First-principles data

[r²SCAN] Ca2PtO4 (Cmmm, orthorhombic), N replacing O (N_O) (4-fold site), 1 in 16: calculated largest eigenvalue gap in the neighborhood of the Fermi level = 0.943 eV, calculated electronic gap between occupied and empty levels = 0.943 eV
[mBJ] SrAu2SiSe4 (I222), Sb substituting for Se, 6.25% Sb: calculated largest eigenvalue gap in the neighborhood of the Fermi level = 0.965 eV, calculated electronic gap between occupied and empty levels = 0.000 eV
[HSE06] AgTlI2 (I4/mcm, tetragonal): calculated largest eigenvalue gap in the neighborhood of the Fermi level = 2.246 eV, calculated electronic gap between occupied and empty levels = 2.246 eV
[TASK] Sr2ScTaO6 (C2/m, monoclinic): calculated largest eigenvalue gap in the neighborhood of the Fermi level = 4.630 eV, calculated electronic gap between occupied and empty levels = 4.630 eV
[HSE06] Mg3BN3 (P4/mmm, tetragonal), neutral Mg vacancy (V_Mg) (5-fold site), 56-atom cell: calculated largest eigenvalue gap in the neighborhood of the Fermi level = 1.369 eV, calculated electronic gap between occupied and empty levels = 0.000 eV, total spin magnetic moment of the cell = 2 Bohr magnetons, maximum local spin moment = 0.366 Bohr magnetons
[MS1] BaHf2O5 (C2/m, monoclinic): calculated largest eigenvalue gap in the neighborhood of the Fermi level = 4.020 eV, calculated electronic gap between occupied and empty levels = 4.020 eV
[HSE06] KBiSeTe (R3m, rhombohedral), Cl replacing Se (Cl_Se), 1 in 7: calculated largest eigenvalue gap in the neighborhood of the Fermi level = 1.525 eV, calculated electronic gap between occupied and empty levels = 0.000 eV
[HSE06] Na2CdSiSe4 (I-42m), neutral Cu interstitial, 32-atom cell (remark: doubtful: a missing or small moment may come from starting with too little spin, or none): calculated largest eigenvalue gap in the neighborhood of the Fermi level = 2.108 eV, calculated electronic gap between occupied and empty levels = 0.000 eV
[DD-r²SCANH] BaZn2Si2O7 (Cmcm, orthorhombic): calculated largest eigenvalue gap in the neighborhood of the Fermi level = 7.225 eV, calculated electronic gap between occupied and empty levels = 7.225 eV
[PBEsol] chalcopyrite CuBS2, Se replacing Cu (Se_Cu), 1 in 8: calculated largest eigenvalue gap in the neighborhood of the Fermi level = 0.956 eV, calculated electronic gap between occupied and empty levels = 0.000 eV [lab value: undoped CuBS2 (I-42d): band gap = 3.61 eV (powder, UV-Vis diffuse reflectance)]
[TASK] ScAs3S6 (P21/m), P substituting for As (site 1 of 3), 1 in 12 (remark: doubtful: the cells may differ in a second way, such as a distortion that only some of them made, so their differences needn't come from the stated change): calculated largest eigenvalue gap in the neighborhood of the Fermi level = 1.126 eV, calculated electronic gap between occupied and empty levels = 1.126 eV
[LDA] rhombohedral BiFeO3: calculated largest eigenvalue gap in the neighborhood of the Fermi level = 0.692 eV, calculated electronic gap between occupied and empty levels = 0.692 eV
[HSE06] LuCd17S18 (R3m, rhombohedral): calculated largest eigenvalue gap in the neighborhood of the Fermi level = 2.183 eV, calculated electronic gap between occupied and empty levels = 0.000 eV
[DD-RSH-CAM] beta-Y2Si2O7 (C2/m): calculated largest eigenvalue gap in the neighborhood of the Fermi level = 8.759 eV, calculated electronic gap between occupied and empty levels = 8.759 eV
[HSE06] Ba2Sc2O5 (P4/mmm, tetragonal), Ti replacing Sc (Ti_Sc), 1 in 8: calculated largest eigenvalue gap in the neighborhood of the Fermi level = 2.330 eV, calculated electronic gap between occupied and empty levels = 0.000 eV
[HSE06] Zn4As2Se (Cmcm), Ga substituting for Zn (4-fold site), 1 in 16: calculated largest eigenvalue gap in the neighborhood of the Fermi level = 0.933 eV, calculated electronic gap between occupied and empty levels = 0.000 eV
[rSCAN] Mg6SnO8 (Fm-3m): calculated largest eigenvalue gap in the neighborhood of the Fermi level = 4.678 eV, calculated electronic gap between occupied and empty levels = 4.678 eV
[HSE06] kesterite Cu2ZnSnS4, Ga replacing Cu (Ga_Cu) (site 1 of 2), 1 in 10 (remark: doubtful): calculated largest eigenvalue gap in the neighborhood of the Fermi level = 0.865 eV
[HSE06] NaLuRuH6 (F-43m, cubic), Hf replacing Lu (Hf_Lu), 1 in 4: calculated largest eigenvalue gap in the neighborhood of the Fermi level = 3.657 eV, calculated electronic gap between occupied and empty levels = 0.000 eV
[r²SCAN] Sc2CdSe4 (I41/amd, tetragonal): calculated largest eigenvalue gap in the neighborhood of the Fermi level = 0.889 eV, calculated electronic gap between occupied and empty levels = 0.889 eV
[r²SCAN+D3(BJ)] NaLi2LaP2 (P-3m1, trigonal), Pd replacing Li (Pd_Li), 1 in 18: calculated largest eigenvalue gap in the neighborhood of the Fermi level = 0.891 eV, calculated electronic gap between occupied and empty levels = 0.000 eV
[HISS] Ba2HfOS3 (Immm), P substituting for S (next to 1 Hf), 1 in 15: calculated largest eigenvalue gap in the neighborhood of the Fermi level = 2.040 eV, calculated electronic gap between occupied and empty levels = 2.040 eV, total spin magnetic moment of the cell = 1 Bohr magnetons, maximum local spin moment = 0.569 Bohr magnetons
[r²SCAN] ZnBi2F12, 2D slab: calculated largest eigenvalue gap in the neighborhood of the Fermi level = 4.769 eV, calculated electronic gap between occupied and empty levels = 2.927 eV
[DD-r²SCANH] NbCl2I2 (Immm, orthorhombic): calculated largest eigenvalue gap in the neighborhood of the Fermi level = 2.314 eV, calculated electronic gap between occupied and empty levels = 2.314 eV